formula	symmetry	case	functional	remark	result	measured
BiSb₃Te₆	-	sheet	DFT (PBEsol)	-	electron affinity 4.35 eV	-
Hf₂TiN₃	C2/m, No. 12	-	DFT (PBEsol)	-	density of states within about 0.4 eV of the Fermi level 0.366 states/eV per atom	-
Sn2S3Se	P-1	neutral S-on-Sn antisite (site 3 of 3), 24-atom cell	PBE+D3(BJ)	-	calculated widest gap near the Fermi level 0.709 eV; calculated gap between filled and empty levels 0.709 eV	-
θ-TaN(112̄0) surface	P6̄m2, No. 187	thickness t = 7.3 Å	PET-OMat-S (machine-learned potential)	-	surface energy 2.60 J/m²	-
GeSi₃C₃Sn	P3m1, No. 156	-1.5% biaxial strain in the (0001) plane, indexed on the ordered cell	GFN1-xTB (tight binding)	-	density of states within about 0.4 eV of the Fermi level 0.223 states/eV per atom	-
ordered AlAs₀.₅Sb₀.₅	R3m, No. 160	neutral Al vacancy (next to 1 As and 3 Sb), +1.5% biaxial strain in the (0001) plane (cubic {111}), 52-atom supercell, referenced to the pure elements	RPBE	doubtful: it includes the strain energy of another functional's geometry	defect formation energy 2.05 eV	-
willemite-II Si₃N₄	I4̄3d, No. 220	C substituting for N, C doping level: 12.5%	WC	doubtful: the cells may be in different spin or electronic states, so their differences needn't come from the stated change	net spin moment of the cell 0.000 μB; largest spin moment on one atom 0.000 μB	-
InAl₂P₂As(100) surface	Imm2, No. 44	thickness t = 6.0 Å	DFT (PBEsol)	-	ionization potential 5.41 eV	-
Ta₂TiC₃	P3̄m1, No. 164	neutral Ta vacancy, calculated in a cell of 24 atoms	DFT (PBE)	-	mean outward shift of the defect site's first shell of neighbours 0.047 Å; largest shift of a host atom 0.073 Å	-
BiSbP₂O₈	Pm, No. 6	-	r2SCAN+D4	doubtful	mean electron mass 1.12 electron masses	-
NbWTi2O8	Cm	-	DFT (r2SCAN)	-	energy of formation -2.81 eV per atom	-
NbOBrI	C2, No. 5	sheet, 2-layer	MACE-MPA-0+D3(BJ) (machine-learned potential)	-	cleavage energy 0.29 J/m²	-
ScTiC₂	R3̄m, No. 166	-	PET-OMat-S (machine-learned potential)	-	bulk modulus 193 GPa	-
WGeSi	Amm2, No. 38	Bi substituting for Ge (next to 5 Ge and 5 W), sublattice concentration 1/8	PW91	doubtful: it includes the strain energy of another functional's geometry	substitution energy 2.75 eV	-
α-TiNI	Pmmn, No. 59	-	PBE+D3(BJ)	-	volume 20.4 Å³ per atom	volume 20.68 Å³/atom (diffraction)
FeB(001) surface	Pnma, No. 62	thickness t = 5.9 Å	DFT (PBEsol)	-	net moment 0.86 μB per atom	-